hexagonal La2O3 (space group P-3m1, #164) by r²SCAN → shear modulus 43 GPa, Young's modulus 115 GPa
monoclinic Ba18BiV11O48 (barium bismuth vanadium oxide) (space group Cm, #8) by r²SCAN → density 5.30 g/cm³, energy above competing phases 12 meV/atom, cohesive energy 5.95 eV/atom
Li5Ag5Sc6In4O20 (space group C2/m) by r²SCAN → formation energy -2.32 eV per atom
orthorhombic Mn3FeGe2 (manganese iron germanide) (space group Ibam, #72) by r²SCAN → shear modulus 30 GPa, Young's modulus 81 GPa
hexagonal RbPb4(AsO4)3 (space group P63, #173) by r2SCAN+rVV10 → bulk modulus 44 GPa
orthorhombic Y2WO6 (yttrium tungsten oxide) (space group P212121, #19) by HSE06 → volume 12.9 Å³ per atom; vs observed: volume 12.98 Å³/atom (diffraction)
trigonal Y18HfMo5O36 (yttrium hafnium molybdenum oxide) (space group P-3, #147) by r2SCAN+U (remark: the magnetic order is undecided) → largest atomic moment 1.82 μB, magnetisation 0.03 T, lead of parallel spins over the best other order -1 meV per magnetic atom
monoclinic Hf10Ge9TeO40 (space group C2, #5) by r²SCAN → hole self-trapping energy 0.95 eV, depth of the self-trapped hole's level 1.95 eV
tetragonal KLiO (potassium lithium oxide) (space group P4/nmm, #129) by TDDFT on the F centre (PBE0, in an embedded cluster) → mean energy of the F centre's absorption band by TDDFT 3.78 eV, photon energy of the lowest part of the F centre's band by TDDFT 3.36 eV, splitting of the F centre's band by TDDFT 0.62 eV
hexagonal NaGeN (space group P63mc, #186) by r2SCAN+rVV10 → bulk modulus 81 GPa
monoclinic BiAsS3 (space group P21/c, #14) by r2SCAN+rVV10 → density 5.20 g/cm³, energy above competing phases 40 meV/atom, cohesive energy 3.24 eV/atom
tetragonal Lu5Co4Ge10 (lutetium cobalt germanide) (space group P4/mbm, #127), (111) surface plane, no spin by r²SCAN → surface energy 1.54 J/m²
orthorhombic Gd(CN2)F (space group Pnma, #62) by an estimate of Ce³⁺'s light (r2SCAN+U ΔSCF and a learned potential's force constants) (remark: in a strongly distorted host) → estimated Stokes shift of Ce³⁺ 0.21 eV, estimated width of each of Ce³⁺'s two emission bands at 300 K 183 meV
trigonal CsLa2SbS2 (space group P-3m1, #164) by r2SCAN+rVV10 → bulk modulus 44 GPa
orthorhombic AcNiC2 (actinium nickel carbide) (space group Amm2, #38) by r²SCAN → density 8.56 g/cm³, energy above competing phases 4 meV/atom, cohesive energy 6.09 eV/atom, states at Fermi level 0.49 per eV per atom
orthorhombic RaHfN2 (radium hafnium nitride) (space group Pna21, #33) by r2SCANh → formation energy -1.43 eV per atom
trigonal La6InAl3Se14 (lanthanum indium aluminum selenide) (space group P3, #143) by r²SCAN → magnetic moment 0.00 μB per atom
cubic ordered Mg0.75Zn0.25Te (space group P-43m, #215) by r2SCAN+rVV10 → density 4.20 g/cm³, energy above competing phases 15 meV/atom, cohesive energy 3.03 eV/atom
trigonal Ra2ZnTeO6 (space group P-3m1, #164) by NEVPT2 → energy of Ni²⁺'s ³T2 band 0.96 eV, energy of Ni²⁺'s ³T1(F) band 1.64 eV, energy of Ni²⁺'s ³T1(P) band 3.25 eV
tetragonal Be2SiC2 (space group P42/nmc, #137) by r²SCAN → formation energy -0.10 eV per atom
orthorhombic ScHf2PtGeSi (space group Cmcm, #63) by r²SCAN → formation energy -0.94 eV per atom
tetragonal Mg3Mo2F12 (magnesium molybdenum fluoride) (space group P-421m, #113) by r²SCAN → calculated band gap 2.45 eV
Ba2Nb7O6N4 (space group I4/mmm) by r²SCAN → volume 13.9 Å³ per atom
tetragonal Ba3Tb2O6 (barium terbium oxide) (space group P42/mnm, #136) by r²SCAN → density 6.59 g/cm³, energy above competing phases 50 meV/atom